Computed values

Task: estimate the HSE06+D3 result for cubic Tl$_2$ZnSe$_4$ (Fd-3m).
Answer: formation energy per atom -0.28 eV per atom

Q: What does r2SCAN meta-GGA give for hexagonal Zr$_9$Be$_8$Si$_4$Te$_3$ (P-62m)?
A: The magnetization M is 0.00 μB per atom.

Task: estimate the r2SCAN+U result for Li3Fe4MoO8 (C2/m).
Answer: cell volume per atom 9.7 A^3/atom

Task: estimate the r2SCAN+rVV10 result for layered lithium cobaltate.
Answer: formation energy per atom -1.79 eV per atom
Experiment gives it a formation enthalpy of -679.6 kJ/mol (powder, 300 K).

Task: estimate the DFT (PBE) result for rhombohedral KMnBr$_2$Cl$_2$ (R-3).
Answer: cell volume per atom 30.8 A^3/atom

Q: What does r2SCAN meta-GGA give for tetragonal PmAg$_4$Zn$_2$ (I4/mmm)?
A: The ρ is 9.09 g/cm3, the E$_{compound}$ − E$_{competing}$ phases is 28 meV per atom and the Fermi-level density of states is 0.51 per eV per atom.

Q: What does r2SCAN+rVV10 give for wurtz-stannite Ag2HgGeS4 (Pmn21)?
A: The shear elastic modulus is 14 GPa and the Young's modulus is 39 GPa.

Q: What does r2SCAN+U give for rhombohedral Co$_2$FeSbO$_6$ (R3)?
A: The formation energy per atom is -1.53 eV per atom.

Task: estimate the r2SCAN meta-GGA result for rhombohedral K$_3$B$_6$O$_{10}$Br (R3m).
Answer: incompressibility 58 GPa

Q: What does r2SCAN+D4 give for orthorhombic GeH$_4$ (germanium tetrahydride) (P2$_1$2$_1$2$_1$)?
A: The magnetization M is 0.00 μB per atom.

Task: estimate the r2SCAN meta-GGA result for rhombohedral Pd$_3$TlPbS$_2$ (R-3m).
Answer: ρ 9.21 g/cm3, E$_{coh}$ 3.76 eV per atom and Fermi-level density of states 0.63 per eV per atom

Q: What does r2SCAN+rVV10 give for Hg2O (P3121)?
A: The shear elastic modulus is 14 GPa and the Young's modulus is 38 GPa.

Q: What does r2SCAN meta-GGA give for tetragonal LaScGe (I4/mmm)?
A: The cell volume per atom is 26.1 A^3/atom.

Task: estimate the r2SCAN meta-GGA result for Ca3As4 (Pbam).
Answer: cell volume per atom 24.5 A^3/atom

Q: What does r2SCAN meta-GGA give for Mg4InSbTe4 (R3m)?
A: The cell volume per atom is 34.2 A^3/atom.

Q: What does HSE06 hybrid DFT give for kalsilite KAlSiO$_4$ (P31c)?
A: The calculated minimum vertical gap between the valence and conduction bands is 6.30 eV, the ρ is 2.58 g/cm3 and the E$_{compound}$ − E$_{competing}$ phases is -47 meV per atom.
Experiment gives KAlSiO4 (kalsilite, P63) a density of 2.59 g/cm³.